chalcopyrite zinc silicon nitride, at 1.5 GPa | DFT (PBEsol) (remark: without LO-TO splitting) | highest phonon wavenumber at q = 0 (without LO–TO splitting): 891 cm^-1
AuFeBa2N (#123) | r2SCAN meta-GGA (remark: without LO-TO splitting) | highest phonon wavenumber at q = 0 (without LO–TO splitting): 543 cm^-1
SrMg3SnN4 (Cm) | DFT-LDA (remark: doubtful: it includes the strain energy of another functional's geometry) | ΔHf: -0.85 eV/atom
Pb3SnSe4 (C2/m) | HSE06 hybrid DFT | computed energy band gap: 0.46 eV
SbSeCl (#156) | DFT-LDA | V/N: 26.1 Å^3/atom
Ir2Sc3Mg (#123) | vdW-DF-cx | ΔHf: -0.75 eV/atom
TiSe (P4/mmm) | v2-sregTM | electronic DOS in a window of about ±0.4 eV centered on the Fermi energy: 0.604 states/eV per atom
aluminium nitride (#216), -1.5% biaxial strain in the (001) plane | PET-OMat-S (machine-learned potential) | V/N: 10.5 Å^3/atom; vs measured: unstrained AlN (P63mc): volume = 10.43 Å³/atom (diffraction)
KNbO3 (R-3) | PBEsol+DMFT | computed energy band gap: 5.02 eV
Cu2CaGeTe4 (I-42m) | r2SCAN+D3(BJ) | computed energy band gap: 0.80 eV
V2HfN (#129) | DFT (PBEsol) (remark: without LO-TO splitting) | highest phonon wavenumber at q = 0 (without LO–TO splitting): 544 cm^-1
AgScSe2 (#113) | PET-OMat-S (machine-learned potential) | stiffness matrix element C44: 32.97 GPa | νH: 0.291 | longitudinal wave velocity of the polycrystalline aggregate: 4.005 km s⁻¹ | polycrystalline shear wave velocity: 2.175 km s⁻¹ | Debye temperature from elastic constants: 257.5 K